* Li$_2$PtF$_6$ (P4$_2$/mnm, No. 136), under biaxial strain of +2% in the (001) plane: PBEsol static dielectric constant κ 6
* brookite TiO$_2$ (Pbca, No. 61), uniaxial strain ε = -1.5% along [010]: GFN1-xTB (tight binding) harmonic mean of the directional hole effective masses 2.608 m₀, energy difference ΔE with respect to the unstrained lattice 1.244 meV per atom, longitudinal stress in uniaxial tension (+) or compression (−) -2.748 GPa; vs experimental value: unstrained TiO2 (anatase, I41/amd): hole mass = 0.8 m_e (298 K)
* bct Sn (I4/mmm, No. 139): PBEsol B$_0$ 56 GPa; vs experimental value: bulk modulus = 56.65 GPa (body-centered tetragonal, high-pressure phase, extrapolated to zero pressure, diamond anvil XRD)
* ordered Sn$_{0.5}$Si$_{0.5}$O$_2$ (P2, No. 3): r2SCAN (remark: without LO-TO splitting) ω$_{max}$(Γ) 1078 cm-1
* AlBN$_2$ (P$\bar{3}$m1, No. 164), at p = 6 GPa: HSE06@PBE computed band gap E$_g$ 2.7 eV
* LuAlO$_3$ (I4/mcm, No. 140): PBEsol unit-cell parameter a 5.136 angstrom, c-axis lattice parameter 7.318 angstrom, ρ 8.601 g/cc, mean nearest-neighbour distance 1.936 angstrom; vs experimental value: LuAlO3 (perovskite, Pnma): density = 8.34 g/cm³ (single crystal)
* Cu3Au-type HfIr$_3$: PBE B$_0$ 278 GPa; vs experimental value: bulk modulus = 279 GPa (powder, high-pressure X-ray diffraction)
* ordered AlAs$_{0.5}$P$_{0.5}$ (R3m, No. 160): PET-OMat-S (machine-learned potential) (remark: without LO-TO splitting) ω$_{max}$(Γ) 408 cm-1
* LiI (Fm$\bar{3}$m, No. 225): r2SCAN Poisson's ratio ν$_H$ in the Hill approximation 0.229, isotropic aggregate V$_P$ 3.137 km/s, polycrystalline shear wave velocity 1.861 km/s, θ$_D$^el 203.5 K; vs experimental value: Poisson's ratio = 0.264 (single crystal, 300 K), longitudinal speed of sound = 2.846 km/s (isotropic speed), transverse speed of sound = 1.609 km/s (NaCl structure, polycrystal, derived from elastic constants and density, VRH average), Debye temperature = 176 K (from elastic constants)
* Y$_2$TaNbO$_8$ (C2, No. 5), uniaxial strain ε = +0.75% along [001]: PBEsol harmonic mean of the directional hole effective masses 1.744 m₀, energy difference ΔE with respect to the unstrained lattice 0.517 meV per atom, longitudinal stress in uniaxial tension (+) or compression (−) 1.887 GPa
* InGaAlP$_3$ (P3m1, No. 156), under biaxial strain of +1% in the (10$\bar{1}$0) plane: PBEsol computed lowest direct band-gap energy E$_{dir}$ 1.084 eV
* Pb2RuNbO6 (P4/mmm): SevenNet-l3i5 (machine-learned potential) single-crystal elastic constant C44 48.47 GPa, Poisson's ratio ν$_H$ in the Hill approximation 0.329, isotropic aggregate V$_P$ 5.312 km/s, polycrystalline shear wave velocity 2.684 km/s, θ$_D$^el 377.2 K